Computed values

TiVGe2 (space group R-3m)
functional: WC
remark: doubtful: it includes the strain energy of another functional's geometry
heat of formation: -0.24 eV/atom

MgCdZn2Te4 (space group Pm)
functional: GGA-PBEsol
computed direct gap E_g,dir: 1.258 eV

ZnIn (space group C2/m)
functional: GGA-PBEsol
mean density of states in a window of roughly ±0.2 eV centred on E_F: 0.344 states/eV per atom
Hill shear modulus: 17.91 GPa
Hill-averaged Young's modulus: 48.49 GPa
Drude plasma energy ħω_p averaged over directions: 10.05 eV
ρ_0λ averaged over transport directions: 7.352 10⁻¹⁶ Ω m²
Poisson's ratio (Hill): 0.354

SnSSe, two-dimensional crystal, +1% biaxial strain in its plane
functional: GGA-PBE
IP: 6.08 eV

zinc-blende GaAs (space group F-43m), +2% biaxial strain in the (001) plane, other dimensions held
functional: GGA-PBE
nearest-neighbor distance averaged over all atoms: 2.531 Å
minimum first-shell distance around As: 2.531 Å
maximum distance from As to its first-shell neighbors: 2.531 Å

InSe, two-dimensional crystal
functional: GGA-PBEsol
a: 3.997 Å
nearest-neighbor distance averaged over all atoms: 2.642 Å
thickness between the outermost atoms: 5.344 Å

MnZnS2 (space group Cm)
functional: r2SCAN meta-GGA
total magnetic moment per atom: 0.00 μB per atom

Ge2N2O (space group Cmc21), -1.5% uniaxial strain along [001]
functional: GGA-PBEsol
cell volume per atom: 13.8 A^3/atom
experimental value: unstrained Ge2N2O (Cmc21): volume 13.68 Å³/atom (diffraction)

Fe6ZnSn (space group P2/m)
functional: GGA-PBE
cell volume per atom: 13.4 A^3/atom

anti-rutile Ti2N, +1% biaxial strain in the (001) plane, other dimensions held
functional: GGA-PBE
nearest-neighbor distance averaged over all atoms: 2.087 Å
minimum first-shell distance around Ti: 2.087 Å
maximum distance from Ti to its first-shell neighbors: 2.105 Å

Hf2ZrTiS8 (space group P2/m), +1.12% shear strain between [010] and [001]
functional: vdW-DF-cx
computed band gap E_g: 0.29 eV

TaW3O8 (space group Pmmm), -2.25% biaxial strain in the (100) plane, other dimensions held
functional: GGA-PBEsol
mean density of states in a window of roughly ±0.4 eV centred on E_F: 0.374 states/eV per atom
ΔE vs. the undeformed cell: 29.06 meV atom⁻¹
mean in-plane stress σ_∥ (positive = tensile): -19.23 GPa